## ordered Ta1.5Nb1.5P2N (C2)
PET-OMAD-S (machine-learned potential) results
cell volume per atom: 14 A^3/atom

## Cd2ClP (R3m), S_Cl, biaxially strained by +2.4% in the ordered crystal's own (0001) plane, 1 out of 7
PBE+D3 results
substitution energy: 0.1 eV

## fcc palladium, Ag_Pd, x_Ag = 6.25%
PW91 results
remark: doubtful
density of states N(E) averaged over approximately E_F ± 0.4 eV: 1.481 states/eV per atom

## ordered In0.5Ga0.5Se0.5Te0.5 (R3m), two-dimensional structure, N = 2 layers
LDA results
energy of cleavage: 0.2 J m⁻²

## HfOSi (P4/nmm)
PBEsol results
a-axis lattice constant: 3.265 angstrom
c: 7.170 angstrom
calculated density: 9.672 g/cm^3
mean nearest-neighbour (NN) spacing: 2.210 angstrom
closest atom–atom distance: 2.161 angstrom

## HfN3Zr2(10-10) surface (P-3m1), 11.1 Å thick
PBEsol results
γ_surf: 2.8 J m⁻²

## GaInTe5(100) surface (I-4), 7.9 Å thick
PBE results
remark: doubtful: it includes the strain energy of another functional's geometry
γ_surf: 0.1 J m⁻²

## cobalt disilicide, film with its surfaces parallel to the (110) planes, ~9 Å thick, outermost Si replaced by V
vdW-DF-C09 results
work function: 4.3 eV

## tetragonal lanthanum dicarbide(001) surface, 9.8 Å thick
PBEsol results
γ_surf: 0.9 J m⁻²

## N4Nb3Ti (P-6m2), C_N (next to 6 Nb), x_C = 25%
PBEsol results
density of states N(E) averaged over approximately E_F ± 0.4 eV: 0.520 states/eV per atom

## wurtzite gallium nitride(10-10) surface, 8.4 Å thick
LDA results
ionization energy: 6.0 eV
experimental value: GaN (P63mc): ionisation energy 7.5 eV (p-type; sum of electron affinity and band gap)

## yttrium indium oxide (R32), v_In×, 30-atom supercell
WC results
calculated largest spacing between adjacent energy levels near the Fermi level: 2.265 eV
calculated E_gap (HOMO-LUMO): 0.000 eV
experimental value: undoped YInO3 (P63cm): band gap 3.8 eV (powder, diffuse reflectance edge)

## AuP3Zn (C2/m), Al_Zn, x_Al = 25%
PBEsol results
a-axis lattice constant: 6.007 angstrom
unit-cell parameter b: 14.74 angstrom
c: 4.620 angstrom
mean dopant-site bond length (CN = 6): 2.634 angstrom
change in average atomic volume: -0.213 %

## ThCr2Si2-type Ba122
MACE-MPA-0 (machine-learned potential) results
formation energy per atom: -0.5 eV atom⁻¹

## SnSi5C4Ge2 (P3m1)
GFN1-xTB (tight binding) results
density of states N(E) averaged over approximately E_F ± 0.4 eV: 0.088 states/eV per atom

## Ge3Si (R-3m), neutral Ge vacancy (site 3 of 3), 32-atom cell, Si-rich
PBEsol results
formation energy: 2.2 eV

## Ga2NP (P-4m2)
PBE results
a-axis lattice constant: 3.568 angstrom
c: 5.024 angstrom

## CHf2N4Zr3 (Cm), v_Zr× (site 1 of 3), 30-atom supercell
LDA results
density of states N(E) averaged over approximately E_F ± 0.4 eV: 0.259 states/eV per atom

## manganese sulfide (R-3m)
PBE results
maximum local spin moment: 4.145 μ_B
experimental value: MnS (α, Fm-3m): ordered moment 5 μB (for Mn, 4.2 K)

## ordered Ga0.5Al0.5As0.5Sb0.5 (R3m), v_Ga×, biaxially strained by +0.8% in the (0001) plane (ordered-cell indices), supercell of 28 atoms, chemical potentials of the pure elements
PBE+D4 results
remark: doubtful
formation energy: 2.2 eV

## TiO2(B) (C2/m), (001) surface, 12.4 Å film
HSE06 results
calculated direct gap E_g,dir: 4.548 eV
experimental value: bulk TiO2 (anatase, I41/amd): smallest direct gap 3.5 eV

## Co5Cu (P-62m)
MACE-MPA-0 (machine-learned potential) results
formation energy per atom: 0.1 eV atom⁻¹

## chromium tantalate(010) surface (Cmmm), 13.1 Å thick
PET-OMat-S (machine-learned potential) results
γ_surf: 0.6 J m⁻²

## InGaAl2Sb4 (Cm), (010) surface, 6.6 Å film
revPBE+D3 results
ionization energy: 4.5 eV